{"compound": "mu-YBO₃", "space_group": "C2/c", "method": "r²SCAN", "incompressibility [GPa]": 123, "experiment": "bulk modulus = 164 GPa (monoclinic pseudo-vaterite, high-pressure powder XRD)"}
{"compound": "TiVO₅H", "space_group": "Cc", "method": "r2SCAN+U+rVV10", "G [GPa]": 24, "Young's modulus [GPa]": 62}
{"compound": "Hf₂RbN₃", "space_group": "P-3m1", "system": "neutral vacancy on the N sublattice", "method": "r²SCAN", "change in net magnetic moment per vacancy [μB]": 0.00}
{"compound": "Zr2SiAsSe2", "space_group": "Pmmm", "method": "r²SCAN", "G [GPa]": 56, "Young's modulus [GPa]": 141}
{"compound": "tetradymite (Bi₂Te₂S)", "space_group": "R-3m", "method": "r2SCAN+rVV10", "volume per atom [A^3/atom]": 31.9, "experiment": "volume = 32.29 Å³/atom (diffraction)"}
{"compound": "TaHfN₃(101) surface", "space_group": "Pnma", "method": "r²SCAN", "ionisation energy [eV]": 6.05}
{"compound": "SrCa3", "space_group": "Pm-3m", "method": "GGA-PBEsol", "heat of formation [eV atom⁻¹]": 0.01}
{"compound": "MoTaO₄", "space_group": "P-42₁m", "method": "HSE06", "calculated electronic band gap [eV]": 1.97}
{"compound": "C1b PtMnSb(100) surface", "method": "r²SCAN", "work function [eV]": 4.60}
{"compound": "AlScBeO₄", "space_group": "Pnma", "method": "HSE06", "calculated smallest direct band-gap energy Eg,dir [eV]": 6.71}
{"compound": "WZr₃Sc₂N₆", "space_group": "C2/m", "method": "r²SCAN", "heat of formation [eV atom⁻¹]": -1.73}
{"compound": "Ti₁₃C₁₂Bi", "space_group": "P3m1", "method": "GGA-PBEsol", "net spin moment [μ_B/atom]": 0.00}